First-principles data

crystal & space group & case & method & remark & result & expt. \\
\hline
Li2 N6 Nb1 Os1 & No. 148 & - & MACE-MPA-0 (machine-learned potential) & - & formation energy 0.21 eV per atom & - \\
C1 N3 Zr4 & No. 221 & under biaxial strain of -4.5% in the (001) plane, other dimensions fixed & DFT-PBEsol & doubtful & energy relative to the unstrained cell 122.4 meV/atom & - \\
In3 S1 Se1 Te1 & No. 8 & - & PBE+D3(BJ) & - & lattice constant a 20.45 Å; lattice constant b 4.080 Å; lattice constant c 9.865 Å; density 5.258 g/cm³; mean distance to the nearest neighbour 2.645 Å; β of the conventional cell 116.5 ° & - \\
B2 Hf1 Zr1 & No. 123 & - & PET-MAD-S 1.6 (machine-learned potential) & - & shear modulus (Hill average) 94.60 GPa; Young's modulus (Hill average) 236.6 GPa; elastic constant C11 277.1 GPa; elastic constant C12 119.9 GPa; elastic constant C13 77.12 GPa; elastic constant C33 318.4 GPa & - \\
VO & R-3m & -1% uniaxial strain along [0001] & DFT-PBE & - & largest spin moment on one atom 1.869 μB; energy relative to the unstrained cell 0.703 meV/atom; uniaxial stress, positive in tension -2.034 GPa & - \\
NbZrO4 & P-4m2 & - & DFT-PBE & - & volume 11.1 Å³ per atom & - \\
Li1 Pd1 & No. 166 & - & DFT-PBEsol & - & volume 13.5 Å³ per atom & Li1 Pd1 (P-6m2): volume 13.70 Å³/atom (diffraction) \\
Fe2Co3Ni3 & Pmmm & - & MEAM (force field) & without LO-TO splitting & highest zone-center phonon frequency 302 cm⁻¹ & - \\
Ge1 O6 Pb1 Si1 & No. 3 & - & DFT-PBE & - & calculated smallest direct gap 1.569 eV & - \\
La2YAl3O9 & P4/mmm & +1.5% biaxial strain in the (001) plane, other dimensions held & DFT-PBE & doubtful & hole mass (harmonic mean over directions) 0.940 m_e & - \\
Ni1 W1 & No. 25 & (001) biaxial strain, ε = -1.5% & DFT-PBEsol & - & lattice constant a 2.594 Å; lattice constant b 3.640 Å; lattice constant c 8.212 Å; density 15.58 g/cm³; mean distance to the nearest neighbour 2.550 Å; shortest distance from Ni to its first shell of neighbours 2.511 Å & - \\
Al1 Ga1 In2 N4 & No. 6 & - & PET-OMat-S (machine-learned potential) & - & lowest optical phonon at the zone centre (negative if imaginary) 96.16 cm⁻¹ & - \\
rhodochrosite (manganous carbonate) & No. 167 & (10-10) biaxial strain, ε = -0.5% & DFT-PBE & - & largest spin moment on one atom 4.390 μB; energy relative to the unstrained cell 0.332 meV/atom; mean in-plane stress, positive in tension -0.779 GPa & unstrained MnCO3 (calcite, R-3c): ordered moment 5 μB (for Mn) \\
silicon(IV) oxide (SiO2) & No. 141 & - & DFT-PBE & without LO-TO splitting & highest zone-center phonon frequency 899 cm⁻¹ & SiO2 (rutile (stishovite), P42/mnm): highest zone-centre phonon 967 cm⁻¹ (Raman scattering) \\
hafnium germanate (HfGeO4) & No. 88 & (001) biaxial strain, ε = +3% & HSE06@PBE & - & calculated band gap 5.65 eV & - \\
Ca1 S3 V1 & No. 99 & ↑↓↑↓ spin stacking of (110) planes & DFT-PBE & - & density of states within about 0.4 eV of the Fermi level 0.688 states/eV per atom; largest spin moment on one atom 0.829 μB; energy relative to the ferromagnetic start 75.65 meV per V atom & - \\